As measured, unstrained TiPd3 (Pm-3m) has a volume of 13.94 Å³/atom (diffraction). When L12 TiPd3 (-1% biaxial strain in the (111) plane) is calculated with MACE-MPA-0 (machine-learned potential), the volume per atom is 14.9 Å³ per atom.
We ran r²SCAN on CoNiGeSi (Pm, #6) (-1% biaxial strain in the (001) plane) and found that its volume per atom is 12.2 Å³ per atom.
When SnBi3O7 (C222_1, #20) is calculated with MACE-MPA-0 (machine-learned potential), the volume per atom is 15.1 Å³ per atom.
When CrZrN2 (C2/m, #12) (spins parallel) is calculated with r²SCAN, the volume per atom is 10.7 Å³ per atom.
We ran HSE06+D3 on LiH3NI (P2_1, #4) and found that its volume per atom is 16.0 Å³ per atom.
When MgB2GeO6 (R-3) (+1.5% shear strain between [1-100] and [0001]) is calculated with TM, the direction-averaged hole mass mh (harmonic mean) is 1.469 m_e, the E_strain is 0.398 meV per atom and the σ_shear is 1.191 GPa.
We ran r²SCAN on Pb3Si2C3 (Fmm2, #42) and found that its volume per atom is 19.7 Å³ per atom.
When Zr2Pd2InP (I-42d) (+1.5% biaxial strain in the (100) plane) is calculated with r²SCAN, the median optical excitation energy is 2.627 eV, the E_strain is 4.841 meV per atom and the mean in-plane normal stress in the tension-positive convention is 2.593 GPa.
When UMn4Al8 (I4/mmm) is calculated with MACE-MPA-0 (machine-learned potential), the formation energy from the elements is -0.28 eV per atom.
When MnFePtCo (Imm2) (-3.6% uniaxial strain along [100]) is calculated with LDA, the electronic density of states near the Fermi level (within about 0.4 eV) is 1.435 states/eV per atom and the largest atomic spin magnetic moment is 2.110 μB.
We ran rVV10 on C2F3N (P2_1/c, #14) (at 1.5 GPa) and found that its calculated minimum direct band gap is 6.560 eV.
When YSc4GaN6 (P3m1, #156) (on the lattice of YSc4InN6) is calculated with r²SCAN, the shear modulus (VRH average) is 90.74 GPa, the VRH Young's modulus is 230.6 GPa, the elastic stiffness c11 is 338.0 GPa, the elastic stiffness c12 is 105.2 GPa and the elastic stiffness c13 is 60.15 GPa.